- orthorhombic Mn4Fe2GaGe in Pmmm, #47: PET-OMat-S (machine-learned potential) (remark: doubtful: it relaxed to a cell whose proportions differ from the given one's by over 8%) formation energy -0.10 eV/atom
- trigonal ordered SnVS0.5Te3.5 in P3m1, #156: MACE-MPA-0 (machine-learned potential) (remark: doubtful: it includes the strain energy of another functional's geometry) formation energy -0.14 eV/atom
- orthorhombic Sn3CdO4 in Amm2, #38: r²SCAN (remark: doubtful: it includes the strain energy of another functional's geometry) formation energy -1.26 eV/atom
- tetragonal ScNi6Bi in P4/mmm, #123: r²SCAN formation energy -0.09 eV/atom
- tetragonal La2Ga2In2O in I4/mmm, #139: SevenNet-l3i5 (machine-learned potential) formation energy -0.94 eV/atom
- hexagonal Mg2ZnAl in P6_3/mmc, #194: SOGGA formation energy 0.06 eV/atom
- tetragonal Ca2Ag5Al2 in P4/mmm, #123: GGA-PBEsol formation energy -0.21 eV/atom
- ScAlTe3 in Cmc21: r2SCAN+D3(BJ) formation energy -0.99 eV/atom
- rhombohedral Ba2PdTe in R-3m, #166: r2SCAN+rVV10 formation energy -1.21 eV/atom
- In4As in P-3m1: RPA@r2SCAN (remark: doubtful: it includes the strain energy of another functional's geometry) formation energy 0.10 eV/atom
- tetragonal ScMnNS in P4/mmm, #123: mBEEF formation energy -1.15 eV/atom
- cubic PaRu2In in Fm-3m, #225: GGA-PBEsol formation energy -0.33 eV/atom
- monoclinic Fe2Pt2CuNi2 in C2/m, #12: PET-OMat-S (machine-learned potential) formation energy -0.12 eV/atom
- rhombohedral KAg2BiCl6 in R-3, #148: WC formation energy -1.08 eV/atom
- Zr4S2Se5Te in P3m1: DFT-LDA formation energy -1.39 eV/atom
- TaZrCo4Mo2 in P-4m2: r2SCAN-L (remark: doubtful: it includes the strain energy of another functional's geometry) formation energy 0.21 eV/atom
- cubic ordered PbSe0.5Te0.5 in Fd-3m, #227: MACE-MPA-0 (machine-learned potential) formation energy -0.50 eV/atom
- tetragonal Pt5ZnSi in P4/mmm, #123: GGA-PBEsol formation energy -0.48 eV/atom
- cubic perovskite rubidium cadmium chloride: r²SCAN formation energy -1.73 eV/atom; vs measured: RbCdCl3 (Pnma): formation enthalpy = -856.3 kJ/mol, or -1.775 eV per atom (by solution calorimetry)
- tetragonal ordered Hg0.4Mg0.6S0.8Se0.2 in I-4m2, #119: DFT-LDA (remark: doubtful: it includes the strain energy of another functional's geometry) formation energy -0.98 eV/atom
- Ta2Ti3C2N3 in P3m1: GGA-PBEsol formation energy -1.01 eV/atom
- orthorhombic Fe3Pd in Cmmm, #65: GGA-PBEsol formation energy 0.09 eV/atom
- tetragonal VMnFe in P4/nmm, #129: GGA-PBEsol formation energy -0.12 eV/atom
- rhombohedral Nb2V3Mo2 in R-3m, #166: MACE-MPA-0 (machine-learned potential) formation energy -0.03 eV/atom
- monoclinic ordered Hf2IrAs0.75P0.25 in Cm, #8: r²SCAN formation energy -1.05 eV/atom
- rhombohedral Pt3Ni5 in R3m, #160, ferromagnetic: DFT-LDA (remark: doubtful: it includes the strain energy of another functional's geometry) formation energy 0.10 eV/atom
- tetragonal Zr3W2 in I4/mmm, #139: PET-MAD-S 1.6 (machine-learned potential) formation energy 0.21 eV/atom
- tetragonal FeTlAl in I4mm, #107: DFT-LDA (remark: doubtful) formation energy 0.20 eV/atom
- Zr4N5 in C2/m: HSE formation energy -1.73 eV/atom
- α-boron suboxide: r²SCAN formation energy -0.75 eV/atom
- orthorhombic sodium thioarsenate in Pmn2_1, #31: PET-MAD-S 1.6 (machine-learned potential) formation energy -0.90 eV/atom
- orthorhombic PtSSe in I2_12_12_1, #24: r²SCAN formation energy 0.11 eV/atom